Q: What does DFT-PBEsol give for MnZn in Pm-3m?
A: The average volume per atom is 13 Å³ per atom.
In the lab, MnZn (Pm-3m) shows a volume of 14.47 Å³/atom (diffraction).

Task: estimate the DFT-PBE result for YSc₆InN₈ in C2/m, No. 12 (uniaxial [001] strain of +0.8%).
Answer: average volume per atom 12 Å³ per atom

Q: What does PBE+D3(BJ) give for Al₈Se₇S in Cm, No. 8?
A: The average volume per atom is 24 Å³ per atom.

Task: estimate the PET-OMat-S (machine-learned potential) result for Sc2Ni2SnTe in R3m (at 6 GPa).
Answer: average volume per atom 18 Å³ per atom

Q: What does DFT-r2SCAN give for ZrTaNb₂N₄ in P3m1, No. 156?
A: The average volume per atom is 11 Å³ per atom.

Q: What does r²SCAN+rVV10 give for Sn₂Ge₂SSe₃ in Pm, No. 6 ((001) biaxial strain, ε = -1.5%)?
A: The average volume per atom is 24 Å³ per atom.

Task: estimate the PET-MAD-S 1.6 (machine-learned potential) result for Ru₃Pt in Imm2, No. 44.
Answer: average volume per atom 14 Å³ per atom

Task: estimate the LAK result for SrZrO₃ in Amm2, No. 38.
Answer: average volume per atom 15 Å³ per atom
Experiment gives SrZrO3 (Pnma) a volume of 13.79 Å³/atom (diffraction).

Task: estimate the DFT-PBEsol result for CdZnO₂ in R3m, No. 160 (uniaxial [0001] strain of +3%).
Answer: average volume per atom 14 Å³ per atom

Q: What does DFT-r2SCAN give for Sn₄GeSi₃ in Pmm2, No. 25 ((010) biaxial strain, ε = -1.2%)?
A: The average volume per atom is 27 Å³ per atom.

Q: What does DFT-PBEsol give for NaLiCrO₄ in Cmcm, No. 63?
A: The average volume per atom is 12 Å³ per atom.

Q: What does DFT-PBEsol give for RbNiCl3 in P63/mmc?
A: The average volume per atom is 24 Å³ per atom.
Measurements on RbNiCl3 (P63/mmc) find a volume of 24.74 Å³/atom (diffraction).